First-principles data

According to SOGGA, TaZr2 (P6/mmm) has a density of electronic states g(E) within roughly 0.2 eV on either side of the Fermi level of 1.234 states/eV per atom, a mean magnitude of the group velocity on the Fermi surface of 3.321 10⁵ m/s, a G_H of 40.39 GPa, a Young's modulus (Voigt–Reuss–Hill average) of 110.0 GPa, an elastic stiffness c11 of 194.2 GPa and an elastic stiffness c12 of 125.5 GPa.
At the DFT-r2SCAN level, K2HfTaO6 (#225) shows a formation energy of -2.8 eV per atom.
According to DFT-PBEsol, Ba3Mg2Cu2As4 (#164) (remark: without LO-TO splitting) has an ω_max(Γ) of 280 cm^-1.
At the DFT-HSE06 level, Ti2WNbRu4 (#123) shows a calculated band-gap energy of 0.0 eV.
According to DFT-HSE06, NaLuO2 (P63/mmc) has a calculated minimum direct band gap of 5.321 eV.
According to r²SCAN0, MgTiIrAl (F-43m) has a calculated minimum direct band gap of 2.702 eV.
At the PET-MAD-S 1.6 (machine-learned potential) level, Co2SbAsSe2 (#4) shows a G_H of 83.65 GPa, a Young's modulus (Voigt–Reuss–Hill average) of 202.8 GPa, a Poisson's ratio (Voigt–Reuss–Hill average) of 0.212, a longitudinal acoustic velocity (polycrystalline average) of 5.446 km s⁻¹, a transverse elastic wave velocity in the polycrystal of 3.293 km s⁻¹ and a Debye temperature from elastic constants of 421.9 K.
At the DFT-r2SCAN level, Na2TlInF6 (#146) (+1.5% [0001]/[11-20] shear strain) shows an avg. NN distance r_NN of 2.174 Å, a shortest In–X distance (X in the first shell) of 2.078 Å and a first-shell In bond distance (max.) of 2.107 Å.
According to MACE-MPA-0 (machine-learned potential), Li2CdI4 (#65) has a formation energy of -1.1 eV per atom.
According to DFT-HSE06, HfPtAgCu (#119) (using the HfPtPdCu cell parameters) has a calculated band-gap energy of 0.0 eV.
At the PET-OMat-S (machine-learned potential) level, Na3VH6 (R-3) shows a lowest zone-center optical phonon frequency (negative if imaginary) of -187.4 cm^-1.
At the PBEsol+DMFT level, Ti7AlN2 (#225) shows a largest long-lived d-shell local moment in the paramagnetic state of 0.533 μB, a max. d-shell μ_inst of 1.711 μB and a mass enhancement factor of 1.321.
According to DFT-r2SCAN, Sr3Al2As4 (C2/c) (+1.5% biaxial strain in the (100) plane, other dimensions held) (remark: without LO-TO splitting) has an ω_max(Γ) of 335 cm^-1.
At the DFT-PBEsol level, In2Ga3Al2As7 (#160) shows a formation energy of -0.3 eV per atom.
According to DFT-r2SCAN, IrO2 (P42/mnm) has an a-axis length of 4.487 Å, a lattice parameter c of 3.162 Å, a volumetric mass density of 11.70 g/cc, an avg. NN distance r_NN of 1.959 Å, a shortest O–X distance (X in the first shell) of 1.959 Å and a first-shell O bond distance (max.) of 1.994 Å. In experiments on it, a = 4.49, c = 3.14 Å (rutile) and the density is 11.66 g/cm³ (tetragonal).
According to MACE-MPA-0 (machine-learned potential), GeNi3Si2 (P4mm) has a bulk modulus B of 133 GPa.
According to DFT-r2SCAN, Mg2CdZnTe4 (#121) has a lowest zone-center optical phonon frequency (negative if imaginary) of 49.72 cm^-1, a directionally averaged lattice thermal conductivity κ_L at 300 K of 6.651 W m⁻¹ K⁻¹, a lattice thermal conductivity perpendicular to the c axis at 300 K of 6.852 W m⁻¹ K⁻¹ and an isotopically pure lattice thermal conductivity κ_pure at 300 K, averaged over x, y and z of 6.838 W m⁻¹ K⁻¹.
According to DFT-PBEsol, Ni3SbSn2 (P6/mmm) has a bulk modulus B of 128 GPa.
At the DFT-HSE06 level, Pt2Cu3 (R-3m) (+2.4% biaxial strain in the (0001) plane) shows a density of electronic states g(E) within roughly 0.2 eV on either side of the Fermi level of 0.296 states/eV per atom, an energy relative to the unstrained structure of 17.69 meV atom⁻¹ and an average in-plane stress (tensile positive) of 7.871 GPa.
According to DFT-PBEsol, Rb2PdAsP (#11) (-1.2% (001) biaxial strain) has a V/N of 29 Å3/atom.
According to DFT-PBEsol, NaZnSeH (#166) (-0.75% (11-20) biaxial strain) has a V/N of 18 Å3/atom.
At the DFT-PBEsol level, Ti2Pd2GeSi (R3m) (+2.4% biaxial strain in the (0001) plane) (remark: doubtful) shows a mean clamped-ion dielectric constant of 21.87 and a long-wavelength index of refraction (isotropic average) of 4.676.
According to DFT-r2SCAN, Zr3GeO8 (P-43m) has a V/N of 11 Å3/atom. In the lab, Zr3GeO8 (I-42m) shows a volume of 10.91 Å³/atom (diffraction).
According to TPSSh, CsRb3Sb2F10 (#38) has a calculated band-gap energy of 5.8 eV.
At the DFT-r2SCAN level, ordered Ge0.25Si0.75 (#10) shows a transverse elastic wave velocity in the polycrystal of 4.591 km s⁻¹ and a Debye temperature from elastic constants of 550.0 K.
According to PET-OMAD-S (machine-learned potential), NaIn2SbTe2 (I-4m2) has a bulk modulus B of 27 GPa.
At the PET-MAD-S 1.6 (machine-learned potential) level, Ba2CaSnSe2S2 (#10) (remark: doubtful: the cell and its end members may not have kept one structure) shows a mixing energy relative to Ba2CaSnSe4 and Ba2CaSnS4 in the P2/m structure of 13.13 meV atom⁻¹.
At the vdW-DF level, Cu2ZnGeSe3Te (#8) shows a calculated band-gap energy of 0.0 eV.
At the DFT-HSE06 level, HfTi2GeO8 (#10) shows a V/N of 11 Å3/atom.
According to DFT-PBEsol, SnCGe2 (#115) (using the SnSiGe2 cell parameters) has a calculated band-gap energy of 0.0 eV.
At the HISS level, CsRb3Au2HCl (#6) shows a longitudinal acoustic velocity (polycrystalline average) of 2.050 km s⁻¹, a transverse elastic wave velocity in the polycrystal of 1.140 km s⁻¹ and a Debye temperature from elastic constants of 111.1 K.
At the TASK level, AlBN2 (#160) (at 10 gigapascals) shows a calculated band-gap energy of 4.1 eV.